Simulation summary

ordered SnS<sub>1.75</sub>Se<sub>0.25</sub> (space group R3m, no. 160) by PW91 → calculated electronic band gap 0.9 eV
AuVMoC2 (space group Pnnm) by GGA-PBE → atomic volume 12 Å^3/atom
ordered W<sub>0.25</sub>Mo<sub>0.75</sub>Te<sub>2</sub> (space group Pmm2, no. 25), +0.8% biaxial strain in the (010) plane by LDA → calculated electronic band gap 0.7 eV
trigonal Al4TeSeS2 (space group #156), (0001) in-plane biaxial strain of +1.5% by SevenNet-l3i5+D3(BJ) (machine-learned potential) → atomic volume 25 Å^3/atom
ordered Cd<sub>0.25</sub>Zn<sub>0.75</sub>S (space group P3m1, no. 156), +0.75% biaxial strain in the (10-10) plane by HSE06@PBE → calculated minimum vertical band gap 2.433 eV [lab value: Cd0.25Zn0.75S (alloy, P63mc): band gap 3.2 eV (film, optical absorption)]
BiAsO<sub>4</sub> (bismuth orthoarsenate) (space group I-4, no. 82) by HSE → calculated minimum vertical band gap 4.621 eV
TiS2 (space group Pca21) by r²SCAN → atomic volume 17 Å^3/atom [lab value: TiS2 (C2/m): volume 39.12 Å³/atom (diffraction)]
intermetallic CoPdNi<sub>2</sub> (space group Pmm2, no. 25) by EAM (force field) → atomic volume 12 Å^3/atom